We ran revPBE on K2AgVS4 (Fddd, No. 70) (remark: doubtful: it includes the strain energy of another functional's geometry) and found that its formation energy per atom is -0.91 eV atom⁻¹.

When C49-titanium disilicide is calculated with revPBE (remark: doubtful: it includes the strain energy of another functional's geometry), the formation energy per atom is -0.51 eV atom⁻¹. Experimentally, TiSi2 (orthorhombic, Fddd) has a formation enthalpy of -42.9 kcal/mol.

We ran DFT-PBE on La4Al3FeO12 (Im-3m) and found that its formation energy per atom is -3.05 eV atom⁻¹.

When YBi3Cl12 (Im-3m, No. 229) is calculated with PET-MAD-S 1.6 (machine-learned potential), the formation energy per atom is -1.44 eV atom⁻¹.

When TiTaSi2 (Immm, No. 71) is calculated with DFT-r2SCAN (remark: doubtful: it includes the strain energy of another functional's geometry), the formation energy per atom is -0.40 eV atom⁻¹.

We ran DFT-PBE on Sc4InGaAl2O12 (R3, No. 146) and found that its formation energy per atom is -2.90 eV atom⁻¹.

We ran DFT-PBEsol on Au3CuIn2 (P4mm, No. 99) and found that its formation energy per atom is -0.11 eV atom⁻¹.

When In2Ga2PSbAs2 (C2) is calculated with DFT-PBE, the formation energy per atom is -0.24 eV atom⁻¹.

We ran r2SCAN+D3(BJ)-ATM on HfZrTi2Si8 (Cm, No. 8) and found that its formation energy per atom is -0.61 eV atom⁻¹.

When InGa2P3 (P3m1, No. 156) is calculated with DFT-r2SCAN (remark: doubtful: it includes the strain energy of another functional's geometry), the formation energy per atom is -0.43 eV atom⁻¹.

When Hf2TaSi9C12 (P31m, No. 157) is calculated with PET-OMat-S (machine-learned potential), the formation energy per atom is -0.10 eV atom⁻¹.

When PbSnGeTe4 (R3m, No. 160) is calculated with rev-vdW-DF2, the formation energy per atom is -0.17 eV atom⁻¹.

We ran LAK on Mg3Zn3S2Se3Te (Pm, No. 6) (remark: doubtful: it includes the strain energy of another functional's geometry) and found that its formation energy per atom is -1.14 eV atom⁻¹.

We ran PET-OMat-S (machine-learned potential) on Pb3CdZnSe5 (Cm) and found that its formation energy per atom is -0.50 eV atom⁻¹.

When Y3ScIn2N6 (Pmmm, No. 47) is calculated with DFT-PBEsol, the formation energy per atom is -1.19 eV atom⁻¹.

We ran DFT-PBE on ordered Hf0.5Ti0.5O2 (P4/nbm, No. 125) and found that its formation energy per atom is -3.26 eV atom⁻¹. Experiment gives HfTiO4 (orthorhombic alpha-PbO2 type, disordered, Pbcn) a formation enthalpy of -2034 kJ/mol, or -3.513 eV/atom (powder, 298 K, oxide-melt solution calorimetry with tabulated oxide enthalpies).

When zincblende Si0.5Ge0.5 is calculated with revTPSS (remark: doubtful: it includes the strain energy of another functional's geometry), the formation energy per atom is 0.01 eV atom⁻¹.

We ran DFT (LDA) on Si5C2Ge2Sn (R3m, No. 160) and found that its formation energy per atom is 0.47 eV atom⁻¹.

We ran SevenNet-l3i5 (machine-learned potential) on GaAlAsSb (P3m1) and found that its formation energy per atom is -0.27 eV atom⁻¹.

We ran DFT-r2SCAN on Sc6Ga2AlInN10 (Amm2) and found that its formation energy per atom is -1.42 eV atom⁻¹.

When TiVO4 (I-4m2, No. 119) is calculated with DFT-PBE, the formation energy per atom is -2.66 eV atom⁻¹.

When TiVMnFe (P4mm, No. 99) is calculated with DFT-PBE (remark: doubtful: it includes the strain energy of another functional's geometry), the formation energy per atom is -0.32 eV atom⁻¹.

When Sc3Cu2Ru (P-3m1, No. 164) is calculated with DFT-PBE, the formation energy per atom is -0.39 eV atom⁻¹.

When Rb2Mg8YLuSb8 (C2/m, No. 12) is calculated with rSCAN (remark: doubtful: it includes the strain energy of another functional's geometry), the formation energy per atom is -0.69 eV atom⁻¹.